Q: What does PET-MAD-S 1.6 (machine-learned potential) give for β-Sn3N4 (P63/m)?
A: The volume is 17 Å³/atom.

Task: estimate the GGA-PBE result for NiMn (R-3m) (remark: doubtful).
Answer: volume 11 Å³/atom
Experimentally, NiMn (P4/mmm) has a volume of 11.89 Å³/atom (diffraction).

Q: What does r²SCAN give for pyrite-type CdS2 (Pa-3) (+3% uniaxial strain along [111])?
A: The calculated band gap is 1.4 eV.

Task: estimate the GGA-PBEsol result for Ca2TiSnO6 (Pmm2) (at 16 GPa) (remark: doubtful).
Answer: hole mass (harmonic mean over directions) 1.880 m_e

Q: What does SCAN give for Bi₂GaInO₆ (P6̄m2) (under 3 GPa)?
A: The hole mass (harmonic mean over directions) is 1.296 m_e.

Q: What does GGA-PBE give for O₈Si₂Sr₂Ti (P4bm)?
A: The lattice constant a is 8.514 Å, the lattice constant c is 5.108 Å, the density is 3.654 g/cm³ and the mean distance to the nearest neighbour is 1.797 Å.
When it is measured, a = 8.32, c = 5.024 Å (293 K, diffraction).

Task: estimate the MACE-MPA-0 (machine-learned potential) result for InSn (P6₃/mmc) (+1% equibiaxial strain in (112̄0)).
Answer: lowest optical phonon at the zone centre (negative if imaginary) 61.13 cm⁻¹

Q: What does GGA-PBEsol give for Au₂C₃I (R3̄m)?
A: The formation energy is 1.6 eV/atom.